Simulation summary

perovskite yttrium orthochromite; r²SCAN (remark: not the ground state); formation energy -3.24 eV/atom
TiIrO₄ (Pmn2₁, orthorhombic), (010) slab, 9.1 Å film; OFR2; theoretical band gap 0.00 eV
Ti₅V₃O₁₆ (P1, triclinic); HSE; theoretical band gap 2.34 eV
rubidium polyphosphate (RbPO₃) (P2₁/c, monoclinic); GGA-PBEsol; volume 16.6 Å³/atom; vs lab value: volume 16.50 Å³/atom (diffraction)
La₃Ni₂Ge₂ (Immm, orthorhombic), (100) slab, 8.5 Å film; HSE; theoretical band gap 0.00 eV
NaHgPS4 (I-4), (100) surface, 12.7 Å film; HSE (remark: doubtful: it includes the strain energy of another functional's geometry); surface energy 0.08 J/m2
SbAsO₃ (P2₁/c, monoclinic), atomically thin sheet, 1 layer; rVV10; cleavage energy 0.44 J/m2
CaNbO4 (P-1), (110) surface, 11.2 Å film; GGA-PBEsol; surface energy 0.59 J/m2